Computed values

| Crystal | Symmetry | lab value | Functional | Result |
|---|---|---|---|---|
| beta-silyl rubidium | - | - | r²SCAN+rVV10 | energy of formation -0.2 eV/atom |
| La1 Mn1 O6 Sb1 | P312 | - | r²SCAN+U | net moment 0.0 μB/atom |
| CsLiMn2As2 | P4mm | - | HSE06 | calculated band gap 1.4 eV |
| monoclinic potassium chlorate(V) | P2$_1$/m | band gap 8.0 eV (reflection and photoemission yield spectra) | HSE06 | calculated band gap 7.2 eV |